BiSb3Se3Te3 (Cm, #8) | DFT-r2SCAN (remark: doubtful: it includes the strain energy of another functional's geometry) | ΔEf: -0.20 eV per atom
Sn5SiGe6 (P31m, #157) | PET-OMAD-S (machine-learned potential) | ΔEf: 0.04 eV per atom
TiSnSSe3 (Pm) | DFT (LDA) (remark: doubtful: it includes the strain energy of another functional's geometry) | ΔEf: -0.74 eV per atom
hexagonal NbSi2 | DFT-PBEsol | ΔEf: -0.67 eV per atom [experiment: formation enthalpy -32.1 kcal/mol (298 K)]
BiSbSeTe2 (P2/m, #10) | optB88-vdW (remark: doubtful: it includes the strain energy of another functional's geometry) | ΔEf: -0.25 eV per atom
MoPBr (R3m, #160), ultrathin sheet, 1 layer | PET-MAD-S 1.6 (machine-learned potential) (remark: doubtful: it includes the strain energy of another functional's geometry) | ΔEf: -0.28 eV per atom
InGa3Te2SeS (Cm, #8) | r2SCAN+D3(BJ) | ΔEf: -0.49 eV per atom
CoIrSi2 (Pmn2_1, #31) | DFT-PBEsol | ΔEf: -0.65 eV per atom
Si5GeN8 (Cc, #9) | DFT (LDA) (remark: doubtful: it includes the strain energy of another functional's geometry) | ΔEf: -1.22 eV per atom
Fe4Pt2NiPdB4 (Amm2, #38) | DFT-PBE | ΔEf: -0.13 eV per atom
NiS (Fm-3m, #225) | PET-OMat-S (machine-learned potential) | ΔEf: -0.20 eV per atom [experiment: NiS (millerite, R3m): formation enthalpy -84.89 kJ/mol (298.15 K)]
ZrGeSi (F222, #22) | DFT-PBE (remark: doubtful: it includes the strain energy of another functional's geometry) | ΔEf: -0.53 eV per atom
PdSe (P6_3/mmc, #194) | DFT-PBEsol | ΔEf: -0.30 eV per atom
AlGa7N8 (P3m1, #156) | DFT (LDA) (remark: doubtful: it includes the strain energy of another functional's geometry) | ΔEf: -0.83 eV per atom
Bi4S3Te3 (Cm, #8), ultrathin sheet, 1 layer | r2SCAN+rVV10 (remark: doubtful: it includes the strain energy of another functional's geometry) | ΔEf: -0.28 eV per atom
Mg3Zn2O5 (C2/m, #12) | DFT-PBE | ΔEf: -2.16 eV per atom
Cu4SO3, sheet | MACE-MPA-0 (machine-learned potential) (remark: doubtful) | ΔEf: -0.30 eV per atom
MgZn3Si4N8 (P1) | DFT-PBE | ΔEf: -0.88 eV per atom
Pb3CdSn2Te6 (Cmmm, #65) | DFT (LDA) (remark: doubtful: it includes the strain energy of another functional's geometry) | ΔEf: -0.29 eV per atom
Mg2Zn3CdSSe5 (P3m1, #156) | PET-OMAD-S (machine-learned potential) | ΔEf: -0.83 eV per atom
TiSi (Cmmm) | DFT-PBEsol | ΔEf: -0.62 eV per atom [experiment: TiSi (Pnma): formation enthalpy -143 kJ/mol (mass spectrometry)]
GeNiSi (F-43m) | DFT-PBEsol | ΔEf: -0.30 eV per atom
phenacite-type Ge3N4 | DFT-PBEsol | ΔEf: -0.14 eV per atom [experiment: Ge3N4 (phase not stated): formation enthalpy -65.3 kJ/mol (298 K)]
L12 LaPd3 (Pm-3m, #221) | rev-vdW-DF2 (remark: doubtful: it includes the strain energy of another functional's geometry) | ΔEf: -0.81 eV per atom